First-principles data

Crystal & Symmetry & measured & Functional & Calculated VBM–CBM gap [eV] \\
\hline
Sr₅Ta₄O₁₅ & P-3c1 & Sr5Ta4O15 (P-3m1): band gap = 4.75 eV (powder) & HSE06 & 4.93 \\